crystal & space group & functional & result & expt. \\
\hline
Cs2AgF4 & Cmce & rVV10 & lattice constant a 14.450 Å; b-axis lattice constant 6.404 Å; unit-cell edge length c 6.403 Å & - \\
CaC2-type lutetium dicarbide & I4/mmm, #139 & BEEF-vdW & lattice constant a 3.595 Å; unit-cell edge length c 6.064 Å & a = 3.563, c = 5.964 Å (diffraction) \\
o-silicon monophosphide & - & r²SCAN0 & lattice constant a 3.509 Å; b-axis lattice constant 20.457 Å; unit-cell edge length c 14.555 Å & a = 3.526, b = 20.563, c = 13.666 Å (single crystal, 293 K, single-crystal X-ray diffraction, on the paper's own axes) \\
AlB2-type holmium diboride & - & DFT (PBEsol) & lattice constant a 3.256 Å; unit-cell edge length c 3.793 Å & a = 3.279, c = 3.811 Å (AlB2 type, high-pressure synthesis) \\
zirconium chloride & P2/c, #13 & DFT (PBE) & lattice constant a 7.037 Å; b-axis lattice constant 8.335 Å; unit-cell edge length c 6.351 Å; unit-cell angle β 106.58 ° & a = 6.361, b = 7.407, c = 6.256 Å (X-ray diffraction, on the paper's own axes) \\
LaVI$_5$O$_{16}$ & P2$_1$/c, #14 & SCAN & lattice constant a 7.466 Å; b-axis lattice constant 18.036 Å; unit-cell edge length c 12.618 Å; unit-cell angle β 124.19 ° & - \\
PbVO2(SeO3)F & Pbca & r²SCAN+D4 & lattice constant a 8.134 Å; b-axis lattice constant 12.936 Å; unit-cell edge length c 9.824 Å & a = 8.147, b = 13.026, c = 9.812 Å (293 K, diffraction, on the paper's own axes) \\
half-Heusler LiCdP & F-43m, #216 & DFT (PBE) & lattice constant a 6.126 Å & a = 6.087 Å (MgAgAs type) \\
beta-FeB & Pnma & vdW-DF2 & lattice constant a 5.568 Å; b-axis lattice constant 2.960 Å; unit-cell edge length c 4.049 Å & a = 5.51, b = 2.95, c = 4.06 Å (powder, room-temperature XRD, on the paper's own axes) \\
alpha-beryllium dihydride & - & LAK & lattice constant a 4.169 Å; b-axis lattice constant 9.094 Å; unit-cell edge length c 7.684 Å & a = 4.16, b = 9.082, c = 7.707 Å (diffraction, on the paper's own axes) \\
orthophosphoric acid & P2$_1$/c, #14 & vdW-DF2 & lattice constant a 5.855 Å; b-axis lattice constant 4.903 Å; unit-cell edge length c 11.751 Å; unit-cell angle β 94.58 ° & - \\
TlCl & Pm-3m & HSEsol & lattice constant a 3.784 Å & a = 3.84 Å \\
pyrite-type RuS2 & Pa-3 & r²SCAN+D4 & lattice constant a 5.615 Å & a = 5.6 Å (pyrite, 298 K, X-ray diffraction) \\
gillespite I (BaFeSi$_4$O$_{10}$) & - & PBE+U & lattice constant a 7.612 Å; unit-cell edge length c 16.442 Å & a = 7.495, c = 16.05 Å (gillespite, X-ray diffraction) \\
jacobsite (manganous ferrite) & - & rVV10 & lattice constant a 8.467 Å & a = 8.5 Å (spinel, bulk) \\
Cs$_2$CuNbSe$_4$ & Fddd, #70 & revPBE+D3 & lattice constant a 5.752 Å; b-axis lattice constant 14.511 Å; unit-cell edge length c 25.133 Å & a = 5.804, b = 14.486, c = 25.418 Å (293 K, diffraction, on the paper's own axes) \\